First-principles data

crystal  symmetry  method  remark  highest-frequency Γ mode without LO–TO splitting [cm^-1]  experiment
sodium hexafluoroarsenate  I4/m  r²SCAN  without LO-TO splitting  677  -
perovskite potassium magnesium fluoride  Pm-3m  r²SCAN  without LO-TO splitting  475  highest zone-centre phonon = 456.7 cm⁻¹ (single crystal, infrared reflectivity at room temperature)
CsCuMgS2  I-4m2  r²SCAN+rVV10  without LO-TO splitting  360  -
lithium molybdate  I-4  r²SCAN  without LO-TO splitting  909  -